DFT results

DFT-r2SCAN run on Ti3AlC2 (titanium aluminium carbide 312) in P6_3/mmc, #194, (10-11) face finished: specific surface energy = 2.3 J/m2
DFT-r2SCAN run on Ba2Sc2O5 in Pbam, #55 finished: computed band gap E_g = 3.1 eV
DFT-r2SCAN run on Sc5Sb4Te in Immm, #71 finished: atomic volume = 25 A^3/atom
DFT-HSE06 run on HgZn2Se3 in Imm2, #44 finished: computed band gap E_g = 1.4 eV
G0W0 with spin-orbit coupling run on BiZrO4 in P-1, #2 finished: computed band gap E_g = 2.3 eV
DFT-r2SCAN run on Pt2Sn(114) in I4/mmm, #139 finished: work function = 4.7 eV
r2SCAN+rVV10 run on Ga5P3Se3 in Pmm2, #25 finished: lattice thermal conductivity along the a axis at 300 K from the Boltzmann transport equation with r2SCAN = 17.55 W m-1 K-1, lattice contribution to the thermal conductivity along b at 300 K (Boltzmann transport, r2SCAN meta-GGA) = 8.31 W m-1 K-1, c-axis κ_lat at 300 K from first-principles Boltzmann transport (r²SCAN) = 10.01 W m-1 K-1, Λ_50 at 300 K (phonon BTE, r2SCAN) = 101.7 nm, r2SCAN-BTE orientationally averaged lattice thermal conductivity at 300 K in the isotopically pure limit = 12.61 W m-1 K-1, 4-phonon to total scattering rate ratio for heat-carrying modes (phonon BTE, r2SCAN, 300 K) = 14.9 %
G0W0@r2SCAN run on Ti3GeN2 in P6_3/mmc, #194 finished: G0W0 quasiparticle lifetime of electrons 2 eV above the Fermi level = 3.7 fs, λ_IMFP of electrons at an energy of 2 eV (G0W0) = 0.7 nm, λ_IMFP of electrons at an energy of 5 eV (G0W0) = 0.3 nm, quasihole lifetime at 2 eV from one-shot GW = 5.3 fs, hole IMFP at 2 eV (G0W0) = 2.8 nm
DFT-r2SCAN run on Y3AgAl3 in C2/m, #12 finished: maximum magnetic moment on an individual atom = 0.11 μ_B, volume magnetization μ_0M = 0.04 T, abs((N_↑ − N_↓)/(N_↑ + N_↓)) at E_F = 15 %, energy change from FM to the most stable non-FM ordering = 9 meV per magnetic atom
G0W0 with spin-orbit coupling run on cubic perovskite barium zirconium oxide finished: computed band gap E_g = 5.1 eV [observed: band gap 5.0 eV (perovskite, powder, optical spectroscopy)]
vdW-DF3-opt2 run on InGeS in R-3m, #166 finished: formation enthalpy = -0.4 eV atom⁻¹
DFT-r2SCAN run on Sr3TiO5 in I4/mcm, #140 finished: bulk modulus K = 84 GPa